Simulation summary

Within mBJ, SiC2N4 in #224 (+2% biaxial strain parallel to (001)) is found to have a theoretical electronic band gap of 5.84 eV.
Within LDA, ordered Cd0.5Zn0.5Se in #38 is found to have a theoretical electronic band gap of 0.00 eV. In experiments on Cd0.5Zn0.5Se (alloy, F-43m), the band gap is 2.1 eV (experimental value quoted from Adachi's 2009 compilation).
Within HISS, VPt2S6 in #148 (↑↓↑↓ spin stacking of (10-11) planes) (remark: doubtful: the run may have ended in a false, metastable or unconverged electronic or spin state) is found to have a theoretical electronic band gap of 0.00 eV.
Within PBEsol, TaZnAl2 in #119 is found to have a theoretical electronic band gap of 0.00 eV.